DFT results

[DFT (PBEsol)] Ni3CuAl4 (Im-3m, cubic), neutral Cu vacancy (VCu), 32-atom simulation cell, with respect to the elemental phases: defect formation energy = 0.41 eV
[HSE06 hybrid DFT] GaAl2B3N6 (Pm, monoclinic), neutral B on the Al site (BAl) (site 1 of 2), 24-atom supercell: mean outward shift of the defect site's first shell of neighbours = -0.140 Å, largest shift of a host atom = 0.221 Å
[DFT (PBEsol)] Zr3ZnO (Cmcm, orthorhombic): bulk modulus = 145 GPa
[r2SCAN meta-GGA] Sr2PtH6 (Cmce, orthorhombic), (110) surface, t_film = 10.2 Å: computed smallest direct gap = 2.235 eV
[r2SCAN+SOC] Mo2N3 (Cm), (010) surface, 17.1 Å film (remark: doubtful): work function = 4.10 eV
[PET-OMat-S (machine-learned potential)] IrCo (Pnma, orthorhombic): energy of formation = 0.01 eV/atom
[optB86b-vdW] YRh2GaSi (P4/nmm), Hf substituting for Y, 1 in 8 (remark: doubtful: it includes the strain energy of another functional's geometry): substitution energy = 0.92 eV
[DFT (PBEsol)] Pd4CuGaAs (P4/mmm, tetragonal), neutral Ga vacancy (VGa), 28-atom supercell: density of states within about 0.4 eV of the Fermi level = 0.270 states/eV per atom
[HSE06 hybrid DFT] Y2Pd4Ga3Ge (P-4m2, tetragonal): density of states within about 0.4 eV of the Fermi level = 0.390 states/eV per atom
[TASK] Cs2NaTlF6 (Fm-3m, cubic), Si incorporated on the Tl sublattice (SiTl), 1 out of 4 (remark: doubtful): net spin moment of the cell = 1.006 μB
[r2SCAN+SOC] CaMg2PBi (P3m1, trigonal), neutral Bi vacancy (VBi), 45-atom simulation cell, with respect to the elemental phases (remark: doubtful: it includes the strain energy of another functional's geometry): defect formation energy = 2.64 eV
[MS-PBEl] AgInSn (F-43m, cubic) (remark: doubtful): density of states within about 0.4 eV of the Fermi level = 0.326 states/eV per atom
[r2SCAN meta-GGA] In3SeF7, neutral F vacancy (VF) (site 1 of 3) in a sheet, 33-atom supercell (remark: doubtful): work function = 4.33 eV
[r2SCAN meta-GGA] K2PuCl6 (C2/m, monoclinic): volume = 30.3 Å³/atom; vs measured: volume = 31.14 Å³/atom (diffraction)
[r2SCAN meta-GGA] Ca3Sn (P63/mmc, hexagonal), (10-10) surface, t_film = 12.3 Å: surface energy = 0.73 J/m2
[Stillinger-Weber (force field)] ZnHg7Se2Te4S2 (P1): bulk modulus = 51 GPa